{"compound": "YSc2AlN4", "space_group": "Pmmm", "system": "S dopant on a N site (next to 2 Al and 4 Sc), 1 of 16 replaced", "method": "LDA", "calculated HOMO-LUMO energy gap ΔE_HL [eV]": 0.000}
{"compound": "ordered W0.5Mo0.5STe", "space_group": "P3m1", "method": "HSEsol", "calculated HOMO-LUMO energy gap ΔE_HL [eV]": 0.000}
{"compound": "WMoS2Se2", "space_group": "P-6m2", "system": "neutral Mo vacancy, 24-atom cell", "experiment": "WMoS2Se2 (alloy, P63/mmc): optical gap 1.74 eV (nanostructure, UV-Vis absorbance)", "method": "PBE+D3(BJ)", "calculated HOMO-LUMO energy gap ΔE_HL [eV]": 0.000, "calculated maximum bandgap in the neighbourhood of the Fermi energy [eV]": 0.215}
{"compound": "ordered In0.75Ga0.25As", "space_group": "P-43m", "system": "Pb dopant on a Ga site, 1 of 4 replaced", "method": "PBE", "calculated HOMO-LUMO energy gap ΔE_HL [eV]": 0.000}